DFT results

| compound | symmetry | system | method | volume [Å³/atom] | expt. |
|---|---|---|---|---|---|
| CdZn3Te4 | Amm2 | +1.6% uniaxial strain along [001] | bond-order (force field) | 29.1 | - |
| NbTaMo2 | Fm-3m | - | DFT-PBEsol | 16.3 | - |
| CoPt3GeSi3 | Pm | -1.5% uniaxial strain along [100] | DFT-PBE | 14.7 | - |
| cubic TiWCo<sub>4</sub> | F-43m, No. 216 | under uniaxial strain of -3% in the [110] direction | DFT-PBE | 11.9 | - |
| tetragonal ZrCrN<sub>2</sub> | P4/mmm, No. 123 | - | DFT-PBEsol | 10.5 | - |
| Ti4Si3Ge | P2/m | +1.2% biaxial strain in the (001) plane | revPBE | 15.6 | - |
| BaSrHfTiO6 | F-43m | at 15 GPa | CHGNet 0.3.0 (machine-learned potential) | 12.6 | - |
| tetragonal La<sub>2</sub>VCrO<sub>6</sub> | P4/mmm, No. 123 | - | DFT-PBE | 11.9 | - |
| orthorhombic GeSiCSn | Pmm2, No. 25 | P = 5 GPa | DFT-PBEsol | 17.0 | - |
| NiAs-type MoN | - | under uniaxial strain of +2.4% in the [0001] direction | DFT-PBE | 10.1 | unstrained MoN (P63mc): volume = 10.01 Å³/atom (diffraction) |
| tetragonal YTaCu<sub>2</sub>Si<sub>4</sub> | P4mm, No. 99 | biaxially strained by +2.4% in the (110) plane | DFT-PBE | 16.6 | - |
| orthorhombic TiNbRu<sub>2</sub> | Pmma, No. 51 | biaxially strained by -2% in the (001) plane | DFT-PBE | 15.0 | - |